{"compound": "RbCd2BO3Br2", "space_group": "R32", "method": "LDA", "computed lowest direct band-gap energy E_dir [eV]": 3.015}
{"compound": "YAgTe2", "space_group": "Pmm2", "method": "HSE06", "computed lowest direct band-gap energy E_dir [eV]": 1.166}
{"compound": "Sr2Li2MgO2Se2", "space_group": "I4/mmm", "method": "r2SCAN", "computed lowest direct band-gap energy E_dir [eV]": 3.688}
{"compound": "kesterite Cu2ZnSnSe4", "space_group": "I-4", "system": "at 6 GPa", "method": "HSE06", "computed lowest direct band-gap energy E_dir [eV]": 0.986, "measured": "Cu2ZnSnSe4 (I-4) at ambient pressure: band gap 1.0 eV"}
{"compound": "Au2ZnSiSe4", "space_group": "I-4", "method": "GW (G₀W₀@r2SCAN)", "computed lowest direct band-gap energy E_dir [eV]": 0.698}
{"compound": "Ba2SrNb2O8", "space_group": "R-3m", "system": "cell parameters taken from Ba2SrV2O8", "method": "vdW-DF3-opt2", "computed lowest direct band-gap energy E_dir [eV]": 4.698}
{"compound": "Y2SH4", "space_group": "R-3m", "method": "HSE06", "computed lowest direct band-gap energy E_dir [eV]": 2.125}
{"compound": "indium oxide (In2O3)", "space_group": "P63/mmc", "system": "at p = 6 GPa", "method": "LC-ωPBE+SOC", "computed lowest direct band-gap energy E_dir [eV]": 8.423, "measured": "In2O3 (bixbyite, Ia-3) at ambient pressure: band gap 2.9 eV"}